cubic NaI (Fm-3m); DFT (r2SCAN); atomic volume 33.5 Å³/atom [experiment: volume = 33.90 Å³/atom (diffraction)]
trigonal LuYO3 (P3m1); DFT (r2SCAN); average electron effective mass 0.81 m₀
CdZnTe2 (P3m1); PBEsol+D3; average electron effective mass 0.08 m₀
rhombohedral Ga6InP2Sb5 (R3m); PBE+D3; formation energy per atom -0.18 eV atom⁻¹
rutile TiO2; GFN1-xTB (tight binding) (remark: without LO-TO splitting); ω_max(Γ) 668 cm^-1 [experiment: highest zone-centre phonon = 24.78 THz (rutile, B2g mode, Raman scattering)]
orthorhombic Mg3CO (Cmme); DFT-PBE; a 7.305 Å; unit cell dimension b 7.504 Å; cell parameter along the c axis 5.174 Å; mass density 2.364 g/cm3; nearest-neighbor distance averaged over all atoms 2.188 Å; d_min(O–first shell) 2.282 Å
WMoS4, sheet, +0.5% biaxial strain in its plane; DFT-PBE; ionisation energy 5.82 eV
CdMnSe2 (R-3m); DFT (LDA); atomic volume 20.1 Å³/atom
trigonal Al2PAs (P3m1); PBE+D3; atomic volume 21.9 Å³/atom
rhombohedral Mn3TeO6 (R-3), under biaxial strain of -2.25% in the (11-20) plane, other dimensions fixed; LDA+U (remark: not the ground state); largest atomic spin magnetic moment 4.487 Bohr magnetons
orthorhombic Sn2CoAu2Pd3 (Pmm2); DFT-PBEsol (remark: not the ground state); mass density 13.06 g/cm3; nearest-neighbor distance averaged over all atoms 2.780 Å; a 4.562 Å; unit cell dimension b 5.670 Å; cell parameter along the c axis 4.961 Å; average distance from the Co site to its 12 nearest neighbors 2.818 Å
wurtzite AlSb, -0.75% uniaxial strain parallel to [0001]; DFT (r2SCAN); average lateral strain 0.141 %